Simulation summary

MACE-MPA-0 (machine-learned potential) predicts that ordered AgTa$_{0.5}$Nb$_{0.5}$O$_{3}$ in R3, #146 has a cell volume per atom of 13 Å³ per atom.
HSE06 predicts that Ti$_{3}$RuZn$_{2}$ in P4/mmm, #123 (+3% uniaxial strain along [001], other dimensions held) has a DOS near E$_{F}$ (about ±0.2 eV) of 0.242 states/eV per atom.
r2SCAN-L predicts that FeCuSbAsS$_{6}$ in R3, #146 has a DOS near E$_{F}$ (about ±0.2 eV) of 0.480 states/eV per atom, a degree of spin polarisation around E$_{F}$ of -6.08 % and a highest spin magnetic moment among all atomic sites of 0.593 μB.
HSE06 gives Ca$_{2}$TiO$_{4}$ in P4$_{1}$22, #91 (+0.5% uniaxial strain along [001]) a cell volume per atom of 14 Å³ per atom.
rVV10 predicts that C$_{6}$H$_{2}$Cl$_{2}$O$_{4}$ in P2$_{1}$/c, #14 (at 6 GPa) has a cell volume per atom of 10 Å³ per atom. In experiments on C6H2Cl2O4 (P21/c) at ambient pressure, the volume is 12.31 Å³/atom (100 K, diffraction).
PET-MAD-S 1.6 (machine-learned potential) gives RbTlCu$_{4}$Cl$_{4}$I$_{2}$ in Pm, #6 a K$_{0}$ of 18 GPa.
PBEsol+DMFT gives Mn$_{5}$Fe$_{2}$Co$_{3}$ in P4/mmm, #123 (+2% biaxial strain in the (100) plane) a calculated band gap E$_{g}$ of 0.0 eV.
PBEsol gives CsUTiTe$_{5}$ in Pmma, #51 (+2.4% biaxial strain in the (001) plane) a net spin moment of 0.2 μ_B/atom.
HSE06 predicts that Pd$_{4}$MnNi$_{4}$ in I4/mmm, #139 (remark: doubtful: it includes the strain energy of another functional's geometry) has a ΔH$_{f}$ of -0.3 eV/atom.
LDA predicts that UPtSn in F$\bar{4}$3m, #216 has a cell volume per atom of 23 Å³ per atom. Experiment gives it a volume of 24.14 Å³/atom (diffraction).
HLE17 predicts that AlN has a CBM effective mass of 0.33 m_0.
MACE-MPA-0+D3(BJ) (machine-learned potential) predicts that C$_{12}$F$_{8}$N$_{4}$S$_{2}$ in C2/m, #12 (at 4.5 GPa) has a cell volume per atom of 11 Å³ per atom.